Task: estimate the GGA-PBEsol result for Co4NiCu in Cm (remark: doubtful: it includes the strain energy of another functional's geometry).
Answer: heat of formation 0.07 eV/atom

Task: estimate the GGA-PBEsol result for Sb replacing S in CsCrS2 in R-3m (on 1 of 14 sublattice sites) (remark: doubtful: the moment doesn't fit the electron count, so bands are partly filled on this k-mesh).
Answer: computed width of the largest electronic gap close to EF 0.404 eV and computed energy gap between occupied and unoccupied states 0.000 eV

Q: What does GGA-PBEsol give for TaNbCN in P3m1?
A: The cell parameter a is 3.010 Å and the cell length c is 5.445 Å.

Task: estimate the MACE-MPA-0 (machine-learned potential) result for Co4HfZrSi4 in C2/m.
Answer: heat of formation -0.79 eV/atom

Q: What does GGA-PBE give for a 3R-copper indium oxide(11-20) slab (5.0-Å-thick slab)?
A: The EA is 4.34 eV.

Task: estimate the PBE+D3(BJ) result for a sheet of Sb4Se3Te3 in Cm (1 layer).
Answer: cleavage energy Ecl 0.43 J/m^2

Task: estimate the GGA-PBEsol result for a (001) slab of HfNi (approximately 8 Å thick).
Answer: density of states within about 0.2 eV of the Fermi energy 0.846 states/eV per atom

Q: What does GGA-PBE give for GaPO4 in I-4?
A: The computed smallest direct gap is 5.093 eV.
Experimentally, GaPO4 (P3121) has a band gap of 7.1 eV.

Q: What does HSE06@PBE give for Cd5S4Se in Imm2?
A: The computed band-gap energy is 1.72 eV.

Q: What does GGA-PBE give for Mo replacing Nb (site 1 of 4) in TaNb2N3 in Cm (on 1 of 12 sublattice sites)?
A: The cell parameter a is 10.70 Å, the b-axis lattice constant is 2.911 Å, the cell length c is 8.726 Å, the average distance from the dopant site to its 6 nearest neighbors is 2.231 Å and the volume change per atom is -0.410 %.

Task: estimate the r²SCAN result for the (110) surface of Fe2CoMn in P4/mmm (5.9 Å film).
Answer: computed band-gap energy 0.00 eV

Task: estimate the GGA-PBEsol result for Cs2PtH3F3 in Fmm2.
Answer: computed smallest direct gap 2.841 eV

Task: estimate the r²SCAN result for Mo3Ag2 in C2/m.
Answer: atomic volume 16.0 Å3/atom

Task: estimate the GGA-PBEsol result for the neutral N self-interstitial in YScIn2N4 in Pmmm (supercell size: 32 atoms, reference: pure elements).
Answer: E_f 2.10 eV

Q: What does GGA-PBEsol give for Ge replacing Sb in indium(III) antimonide (on 1 of 16 sublattice sites) (remark: doubtful)?
A: The substitutional energy is 0.57 eV.

Task: estimate the PET-MAD-S 1.6 (machine-learned potential) result for Al4PBi2Sb in I-42m.
Answer: heat of formation -0.19 eV/atom

Q: What does PET-OMat-S (machine-learned potential) give for ZnSiCl6 in R-3?
A: The heat of formation is -1.10 eV/atom.

Task: estimate the r²SCAN result for a FeB-type hafnium monosilicide(001) slab (10.4-Å-thick slab).
Answer: E_vac − EF 4.08 eV

Task: estimate the HSE06@PBE result for GeSi7 in P3m1.
Answer: computed width of the largest electronic gap close to EF 1.043 eV and computed energy gap between occupied and unoccupied states 1.043 eV

Task: estimate the DFT-LDA result for a neutral missing Zr atom (next to 2 S and 4 Se) in Zr2Sn2S3Se5 in P1 (supercell size: 24 atoms, reference: pure elements) (remark: doubtful: it includes the strain energy of another functional's geometry).
Answer: E_f 7.03 eV

Q: What does PBE+D3(BJ) give for a freestanding sheet of HfPtS4 in P2/m (number of layers: 1)?
A: The computed smallest direct gap is 1.109 eV.

Task: estimate the GGA-PBE result for the (11-20) surface of CrCdSTe in P3m1 (7.6 Å film).
Answer: magnetic moment 0.75 Bohr magnetons per atom

Task: estimate the r2SCAN+D4 result for the (11-20) surface of anti-CdCl2-type Cs2O in R-3m (10.3 Å film).
Answer: EA 1.07 eV
Experiment gives Cs2O (R-3m) an electron affinity of 0.6 eV (approximate).

Q: What does GGA-PBEsol give for Ge3Sn2SiN8 in Pm?
A: The computed band-gap energy is 1.36 eV.

Q: What does r²SCAN give for the neutral Al self-interstitial in ordered Ga0.5Al0.5N in Cm (36-atom supercell)?
A: The maximum change in position of a host atom is 1.153 Å.

Q: What does PBE+D3(BJ) give for a neutral missing Mg atom in hexagonal cesium magnesium trichloride (supercell size: 30 atoms, reference: pure elements) (remark: doubtful: it includes the strain energy of another functional's geometry)?
A: The E_f is 7.89 eV.

Q: What does PET-MAD-S 1.6 (machine-learned potential) give for WMoC in P21/c?
A: The Voigt–Reuss–Hill shear modulus is 115.0 GPa, the modulus of elasticity (Hill average) is 305.4 GPa, the isotropic Poisson ratio (VRH) is 0.328, the longitudinal wave speed cL in a polycrystal is 5.884 km s⁻¹, the polycrystalline transverse sound velocity is 2.977 km s⁻¹ and the Debye temperature from elastic constants is 428.7 K.

Task: estimate the PET-OMat-S (machine-learned potential) result for Ni3In2Sb2 in C2/m.
Answer: Voigt–Reuss–Hill shear modulus 38.55 GPa, modulus of elasticity (Hill average) 100.8 GPa, isotropic Poisson ratio (VRH) 0.307, longitudinal wave speed cL in a polycrystal 4.065 km s⁻¹, polycrystalline transverse sound velocity 2.146 km s⁻¹ and Debye temperature from elastic constants 270.6 K

Task: estimate the r2SCAN+D3(BJ) result for In3GaSe3S in Pm.
Answer: atomic volume 27.4 Å3/atom

Q: What does PET-OMat-S (machine-learned potential) give for a neutral Pt vacancy in IrPt in R-3m (32-atom cell, Ir-rich)?
A: The E_f is 1.02 eV.

Q: What does GGA-PBEsol give for P substituting for C in NbMo2CN2 in P-6m2 (1 in 4)?
A: The substitutional energy is 0.96 eV.

Task: estimate the HSE06@PBE result for a freestanding sheet of Janus SnSSe in P3m1 (3-layer) (remark: doubtful).
Answer: EA 5.56 eV